Calculated properties

## ErMg2 Laves phase
PET-OMat-S (machine-learned potential) results
volume: 25 Å³/atom
observed: volume = 25.20 Å³/atom (diffraction)

## In2GaAlSe6 [R3], uniaxially strained by +2.25% along [0001]
GGA-PBEsol results
energy relative to the unstrained cell: 3.049 meV/atom
uniaxial stress, positive in tension: 1.932 GPa

## face-centered cubic elemental lithium
GGA-PBEsol results
density: 0.573 g/cm³
mean distance to the nearest neighbour: 3.052 Å
lattice constant a: 4.316 Å
shortest distance from Li to another atom: 3.052 Å
observed: density = 0.5445 g/cm³ (ccp, 78 K), a = 4.388 Å (γ, fcc, cold-worked, below -201 C)

## Mn6IrNi [P-6m2]
MACE-MPA-0 (machine-learned potential) results
volume: 12 Å³/atom